Cu3NbTe4 (No. 121) was studied in r²SCAN, where its shear modulus (Hill average) equals 12.94 GPa, its Young's modulus (Hill average) equals 36.11 GPa, its elastic constant C11 equals 71.55 GPa, its elastic constant C12 equals 51.79 GPa, its elastic constant C13 equals 50.08 GPa and its elastic constant C33 equals 70.80 GPa. Mn3Ge (Pm-3n) was studied in MACE-MPA-0 (machine-learned potential), where its shear modulus (Hill average) equals 59.86 GPa, its Young's modulus (Hill average) equals 153.8 GPa, its elastic constant C11 equals 248.5 GPa, its elastic constant C12 equals 54.61 GPa, its elastic constant C44 equals 42.89 GPa and its Poisson's ratio (Hill average) equals 0.285. Within MACE-MPA-0 (machine-learned potential), BaCuTeO6 (No. 163) is found to have a shear modulus (Hill average) of 31.28 GPa, a Young's modulus (Hill average) of 82.98 GPa, a highest zone-centre vibration of the computed cell of 620.8 cm⁻¹, an energy relative to the P312 order of -0.512 meV/atom, a Poisson's ratio (Hill average) of 0.326 and a longitudinal speed of sound in a polycrystal of 4.875 km/s. Within SevenNet-l3i5 (machine-learned potential), Hg2Cd2S3Te (Cm) is found to have a shear modulus (Hill average) of 13.35 GPa, a Young's modulus (Hill average) of 36.53 GPa, a Poisson's ratio (Hill average) of 0.368, a longitudinal speed of sound in a polycrystal of 3.236 km/s, a transverse speed of sound in a polycrystal of 1.480 km/s and an elastic Debye temperature of 161.7 K. Within r²SCAN, Mg2In2O5 (No. 194) is found to have a shear modulus (Hill average) of 48.87 GPa, a Young's modulus (Hill average) of 131.7 GPa, an elastic constant C11 of 226.7 GPa, an elastic constant C12 of 152.6 GPa and an elastic constant C13 of 83.75 GPa. Cu2CdSnTe4 (No. 39) was studied in PET-MAD-S 1.6 (machine-learned potential), where its shear modulus (Hill average) equals 15.07 GPa, its Young's modulus (Hill average) equals 40.62 GPa, its Poisson's ratio (Hill average) equals 0.347, its longitudinal speed of sound in a polycrystal equals 3.298 km/s, its transverse speed of sound in a polycrystal equals 1.596 km/s and its elastic Debye temperature equals 171.0 K. V4AuAlB2 (No. 187) (in the unit cell of V4AuAlC2) was studied in MACE-MPA-0 (machine-learned potential), where its shear modulus (Hill average) equals 54.49 GPa, its Young's modulus (Hill average) equals 147.4 GPa, its elastic constant C11 equals 202.7 GPa, its elastic constant C12 equals 132.7 GPa, its elastic constant C13 equals 142.7 GPa and its elastic constant C33 equals 280.8 GPa. Within EAM (force field), Pd2Cu3Ni2 (No. 160) is found to have a shear modulus (Hill average) of 41.48 GPa, a Young's modulus (Hill average) of 113.0 GPa, an elastic constant C11 of 208.5 GPa, an elastic constant C12 of 107.9 GPa, an elastic constant C13 of 90.68 GPa and an elastic constant C33 of 231.4 GPa. Within SevenNet-0 (machine-learned potential), InGa3PSb3 (No. 156) is found to have a shear modulus (Hill average) of 15.40 GPa, a Young's modulus (Hill average) of 40.94 GPa, an elastic constant C11 of 57.03 GPa, an elastic constant C12 of 28.73 GPa, an elastic constant C13 of 29.05 GPa and an elastic constant C33 of 75.19 GPa. UPS (No. 139) was studied in MACE-MPA-0 (machine-learned potential), where its shear modulus (Hill average) equals 70.38 GPa, its Young's modulus (Hill average) equals 176.4 GPa, its elastic constant C11 equals 222.7 GPa, its elastic constant C12 equals 85.55 GPa, its elastic constant C13 equals 63.47 GPa and its elastic constant C33 equals 204.1 GPa. Within LDA, SrNbF6 (No. 225) is found to have a shear modulus (Hill average) of 18.92 GPa, a Young's modulus (Hill average) of 51.95 GPa, an elastic constant C11 of 187.0 GPa, an elastic constant C12 of 8.93 GPa, an elastic constant C44 of 0.98 GPa and a Poisson's ratio (Hill average) of 0.373. Within PET-OMat-S (machine-learned potential), Ti2ZnGa (No. 123) is found to have a shear modulus (Hill average) of 41.53 GPa, a Young's modulus (Hill average) of 110.9 GPa, an elastic constant C11 of 162.7 GPa, an elastic constant C12 of 64.30 GPa, an elastic constant C13 of 106.1 GPa and an elastic constant C33 of 131.0 GPa. Within SevenNet-l3i5 (machine-learned potential), Sc3Ir2Ag3 (No. 189) is found to have a shear modulus (Hill average) of 33.83 GPa, a Young's modulus (Hill average) of 92.21 GPa, an elastic constant C11 of 174.5 GPa, an elastic constant C12 of 95.84 GPa, an elastic constant C13 of 88.22 GPa and an elastic constant C33 of 129.4 GPa. Within MACE-MPA-0 (machine-learned potential), CaMn2NP (No. 63) is found to have a shear modulus (Hill average) of 70.77 GPa, a Young's modulus (Hill average) of 178.3 GPa, a Poisson's ratio (Hill average) of 0.260, a longitudinal speed of sound in a polycrystal of 6.603 km/s, a transverse speed of sound in a polycrystal of 3.761 km/s and an elastic Debye temperature of 530.1 K. Within MACE-MPA-0+D3(BJ) (machine-learned potential), CsMg4SbP2 (P4/mmm) is found to have a shear modulus (Hill average) of 19.96 GPa, a Young's modulus (Hill average) of 48.64 GPa, an elastic constant C11 of 69.00 GPa, an elastic constant C12 of 11.22 GPa, an elastic constant C13 of 13.16 GPa and an elastic constant C33 of 48.84 GPa. Within PET-OMat-S (machine-learned potential), MnPd9Au2 (No. 123) is found to have a shear modulus (Hill average) of 43.02 GPa, a Young's modulus (Hill average) of 117.8 GPa, an elastic constant C11 of 179.7 GPa, an elastic constant C12 of 140.3 GPa, an elastic constant C13 of 134.3 GPa and an elastic constant C33 of 175.8 GPa. NiCu3Al4 (Cmmm) was studied in MACE-MPA-0 (machine-learned potential) (remark: doubtful: it relaxed to a cell whose proportions differ from the given one's by over 8%), where its shear modulus (Hill average) equals 34.54 GPa, its Young's modulus (Hill average) equals 95.04 GPa, its Poisson's ratio (Hill average) equals 0.376, its longitudinal speed of sound in a polycrystal equals 5.489 km/s, its transverse speed of sound in a polycrystal equals 2.448 km/s and its elastic Debye temperature equals 350.9 K. GaOBr (gallium oxide bromide) (No. 59) was studied in r2SCAN+D3(BJ), where its shear modulus (Hill average) equals 27.79 GPa, its Young's modulus (Hill average) equals 69.40 GPa and its Poisson's ratio (Hill average) equals 0.249. WMo2Ge2Si4 (C2/m) was studied in PET-MAD-S 1.6 (machine-learned potential), where its shear modulus (Hill average) equals 164.9 GPa, its Young's modulus (Hill average) equals 381.8 GPa, its Poisson's ratio (Hill average) equals 0.158, its longitudinal speed of sound in a polycrystal equals 6.937 km/s, its transverse speed of sound in a polycrystal equals 4.423 km/s and its elastic Debye temperature equals 602.5 K. Within MACE-MPA-0 (machine-learned potential), Co2AlIn (No. 164) is found to have a shear modulus (Hill average) of 71.47 GPa, a Young's modulus (Hill average) of 185.0 GPa, an elastic constant C11 of 269.8 GPa, an elastic constant C12 of 102.8 GPa, an elastic constant C13 of 87.31 GPa and an elastic constant C33 of 257.8 GPa. CdFeIr2 (Fm-3m) was studied in PET-OMat-S (machine-learned potential), where its shear modulus (Hill average) equals 55.50 GPa, its Young's modulus (Hill average) equals 152.3 GPa, its elastic constant C11 equals 230.3 GPa, its elastic constant C12 equals 181.5 GPa, its elastic constant C44 equals 95.32 GPa and its Poisson's ratio (Hill average) equals 0.372. Within MACE-MPA-0 (machine-learned potential), LaGeNO2 (No. 51) is found to have a shear modulus (Hill average) of 105.9 GPa, a Young's modulus (Hill average) of 261.6 GPa, a Poisson's ratio (Hill average) of 0.235, a longitudinal speed of sound in a polycrystal of 6.541 km/s, a transverse speed of sound in a polycrystal of 3.849 km/s and an elastic Debye temperature of 555.3 K. Within PET-OMat-S (machine-learned potential), MgHfBi (No. 129) is found to have a shear modulus (Hill average) of 22.90 GPa, a Young's modulus (Hill average) of 60.99 GPa, an elastic constant C11 of 94.45 GPa, an elastic constant C12 of 66.88 GPa, an elastic constant C13 of 25.53 GPa and an elastic constant C33 of 119.6 GPa. NbN (Fm-3m) (on the lattice of HfN) was studied in MACE-MPA-0 (machine-learned potential), where its shear modulus (Hill average) equals 54.55 GPa, its Young's modulus (Hill average) equals 151.6 GPa, its elastic constant C11 equals 438.0 GPa, its elastic constant C12 equals 123.3 GPa, its elastic constant C44 equals 21.71 GPa and its Poisson's ratio (Hill average) equals 0.389. When unstrained NbN (Fm-3m) is measured, the shear modulus is 165 GPa (Voigt average of elastic constants measured by neutron scattering), the C11 is 608 GPa (295 K, neutron scattering), the C12 is 134 GPa (295 K, neutron scattering), the C44 is 117 GPa (295 K, neutron scattering) and the Poisson's ratio is 0.26 (sound velocity). When unstrained NbN (cubic, Fm-3m) is measured, the Young's modulus is 360 GPa (298 K). Within LDA, Pb3Cl4Br2 (No. 164) is found to have a shear modulus (Hill average) of 11.65 GPa, a Young's modulus (Hill average) of 32.55 GPa, an elastic constant C11 of 67.35 GPa, an elastic constant C12 of 43.66 GPa and an elastic constant C13 of 48.14 GPa. CsNa2TaSe4 (No. 121) was studied in r²SCAN, where its shear modulus (Hill average) equals 7.56 GPa, its Young's modulus (Hill average) equals 20.10 GPa, its elastic constant C11 equals 39.32 GPa, its elastic constant C12 equals 17.00 GPa and its elastic constant C13 equals 11.45 GPa. Ba2Ir2Al7Tl (P2/m) was studied in MACE-MPA-0 (machine-learned potential), where its shear modulus (Hill average) equals 29.31 GPa, its Young's modulus (Hill average) equals 75.71 GPa, its Poisson's ratio (Hill average) equals 0.292, its longitudinal speed of sound in a polycrystal equals 3.957 km/s, its transverse speed of sound in a polycrystal equals 2.146 km/s and its elastic Debye temperature equals 251.1 K. Within SevenNet-0 (machine-learned potential), Zr3NbSb2As2 (No. 187) is found to have a shear modulus (Hill average) of 21.71 GPa, a Young's modulus (Hill average) of 60.57 GPa, an elastic constant C11 of 102.3 GPa, an elastic constant C12 of 82.86 GPa, an elastic constant C13 of 97.38 GPa and an elastic constant C33 of 136.9 GPa. Co2PdPtMn8 (No. 12) was studied in MACE-MPA-0 (machine-learned potential), where its shear modulus (Hill average) equals 72.26 GPa, its Young's modulus (Hill average) equals 164.9 GPa, its Poisson's ratio (Hill average) equals 0.141, its longitudinal speed of sound in a polycrystal equals 4.285 km/s, its transverse speed of sound in a polycrystal equals 2.770 km/s and its elastic Debye temperature equals 388.7 K. Within PET-OMat-S (machine-learned potential), Fe5Al2Si (No. 69) is found to have a shear modulus (Hill average) of 110.3 GPa, a Young's modulus (Hill average) of 273.1 GPa, a Poisson's ratio (Hill average) of 0.237, a longitudinal speed of sound in a polycrystal of 6.906 km/s, a transverse speed of sound in a polycrystal of 4.052 km/s and an elastic Debye temperature of 598.5 K. Within MACE-MPA-0 (machine-learned potential), Ti2CoPd (No. 123) is found to have a shear modulus (Hill average) of 37.27 GPa, a Young's modulus (Hill average) of 102.2 GPa, an elastic constant C11 of 178.5 GPa, an elastic constant C12 of 84.33 GPa, an elastic constant C13 of 119.6 GPa and an elastic constant C33 of 217.4 GPa. Within PET-OMat-S (machine-learned potential), Sc3SbTe2 (C2/m) (C2/m order) is found to have a shear modulus (Hill average) of 28.40 GPa, a Young's modulus (Hill average) of 73.66 GPa, a highest zone-centre vibration of the computed cell of 209.1 cm⁻¹, an energy relative to the Immm order of -1.382 meV/atom, a Poisson's ratio (Hill average) of 0.297 and a longitudinal speed of sound in a polycrystal of 4.223 km/s.